First-principles data

r2SCAN predicts that ZrCa₆O₈ in Fm3̄m (no spin) has a volume per atom of 14.5 Å3/atom.
r2SCAN predicts that B20 RuGe has a volume per atom of 14.3 Å3/atom.
r²SCAN+rVV10 gives YIF₈ in P1̄ a volume per atom of 14.1 Å3/atom.
r2SCAN gives Sr2Ru3O9 in I23 a volume per atom of 13.6 Å3/atom.
r²SCAN+U gives FeVB₂O₆ in P312 a volume per atom of 9.2 Å3/atom.
r2SCAN gives V₂HfSc₄Li₂N₈ in Pc a volume per atom of 10.3 Å3/atom.
r2SCAN gives Ti₃Zn₂O₈ in P6₃mc a volume per atom of 10.9 Å3/atom.
r²SCAN+U+rVV10 predicts that NiFe2Cl6 in C2 has a volume per atom of 21.1 Å3/atom.
HSEsol gives Rb₂SbCl₆ in P4/mmm a volume per atom of 29.5 Å3/atom. As measured, Rb2SbCl6 (Fm-3m) has a volume of 28.96 Å³/atom (293 K, diffraction).
r2SCAN predicts that Mn₃TcTh₂ in R3̄m has a volume per atom of 19.5 Å3/atom.
r²SCAN+U gives MnHf(BO3)2 in R-3 a volume per atom of 10.3 Å3/atom.
r2SCAN predicts that MnTi₆Ge in Pmmn has a volume per atom of 16.4 Å3/atom.
r2SCAN gives Ca2La2O5 in C2/m a volume per atom of 17.0 Å3/atom.
r2SCAN predicts that GaPd₆Sb₂ in P6̄2m has a volume per atom of 16.5 Å3/atom.
r2SCAN predicts that NbCu₂O₃ in P1̄ has a volume per atom of 13.4 Å3/atom.
r2SCAN predicts that CaSr₄Si₂ in C2/m has a volume per atom of 35.5 Å3/atom.
r²SCAN+rVV10 gives HfLaSbO₆ in P2₁/c a volume per atom of 13.3 Å3/atom.
r²SCAN+rVV10 predicts that Y2ZrGeTe6 in P63/mcm has a volume per atom of 34.8 Å3/atom.
r2SCAN predicts that NiTi₂Ge₂ in C2/m has a volume per atom of 14.8 Å3/atom.
r2SCAN gives HfGaAuO₃ in P2₁/c a volume per atom of 13.3 Å3/atom.
r2SCAN gives MoBiCsSe₅ in P3 a volume per atom of 42.5 Å3/atom.
r²SCAN+U+rVV10 gives VSnF₄ in C2/c a volume per atom of 13.4 Å3/atom.
r2SCAN gives Ni₉S₈ in Fm3̄m a volume per atom of 14.7 Å3/atom.
r2SCAN gives Al₅Ga₃Fe₂ in C2 a volume per atom of 16.2 Å3/atom.